DFT results

Compound, Space group, System, Method, Calculated E_gap [eV], expt.
Ta2MgO6, P42/mnm, +1.5% uniaxial strain along [110], BLYP, 2.94, unstrained Ta2MgO6 (P42/mnm): band gap 4.28 eV (absorption edge in optical transmission)